Computed values

When Al₃CuMn₂ [Cmmm] is calculated with r2SCAN, the average Mn Bader charge is -0.52 e, the average Cu Bader charge is -1.14 e and the average Al Bader charge is 0.73 e.
When Cr₂NaO₈Y [I4̄m2] is calculated with r2SCAN, the elastic constant C11 is 158 GPa, the elastic constant C12 is 27.7 GPa, the elastic constant C13 is 51.3 GPa, the elastic constant C33 is 219 GPa, the elastic constant C44 is 33.8 GPa and the elastic constant C66 is 9.4 GPa.
When NaPd3H2 [Cmmm] is calculated with r2SCAN, the average Na Bader charge is 0.79 e, the average Pd Bader charge is -0.17 e and the average H Bader charge is -0.14 e.
We ran r2SCAN on RuRh2Al3 [P4/mmm] and found that its average QTAIM atomic volume of Ru is 21.9 Å3, its average QTAIM atomic volume of Rh is 21.2 Å3 and its average QTAIM atomic volume of Al is 5.0 Å3.
We ran r2SCAN+rVV10 on Cs2Cu2US4 [C2/m] and found that its conduction-band effective mass is 9.80 m₀.
We ran r2SCAN on GaF3 [Pm-3m] and found that its mean atomic volume is 13.3 Å³/atom. Experimentally, GaF3 (R-3c) has a volume of 11.77 Å³/atom (293 K, diffraction).
When AgPd₂Si₄ [R3̄m] is calculated with r2SCAN, the 4d-projected local density of states at the Fermi level per eV per palladium atom is 0.16, the 4d-projected local density of states at the Fermi level per eV per silver atom is 0.098 and the 3p-projected local density of states at the Fermi level per eV per silicon atom is 0.33.
When C₃Sc₆Se₂ [C2/m] is calculated with r2SCAN, the elastic constant C46 is 9.7 GPa.
When C₈H₈Cu₂Mo₄N₄O₁₃ [P1̄] is calculated with r2SCAN+rVV10 shifted to the HSE06 gap, the calculated energy difference ΔE (absorption onset minus band gap) is 0.13 eV, the direct optical absorption onset E_onset at 10 μm⁻¹ is 2.51 eV, the direct optical absorption coefficient α at λ = 589 nm is 2.4 per μm and the theoretical maximum power conversion efficiency of a 0.5 μm thick solar cell from direct absorption is 20.7 %.
When Ag₂CuSe₄Si [I4̄] is calculated with r2SCAN, the electric field gradient Vzz at Cu is -0.57 ×10²¹ V/m², the EFG asymmetry parameter η at the Cu site is 0.00, the absolute value of the nuclear quadrupole coupling constant of copper is 3.05 MHz, the highest Cu NQR frequency is 1.53 MHz, the electric field gradient Vzz at Si is 0.00 ×10²¹ V/m² and the electric field gradient Vzz at Se is 22.0 ×10²¹ V/m².
When Y2Pd3GaSn4 [P-4m2] is calculated with r2SCAN, the ΔEf is -0.65 eV per atom.
We ran r2SCAN on Co4InSn6 [I-42m] and found that its per-atom electron population of the occupied Co(3d) states is 8.1, its Co 3d-band center vs. EF (occupied states) is -1.75 eV, its per-atom electron population of the occupied In(5s) states is 1.3, its In 5s-band center vs. EF (occupied states) is -5.00 eV, its per-atom electron population of the occupied In(5p) states is 1.8 and its In 5p-band center vs. EF (occupied states) is -4.54 eV.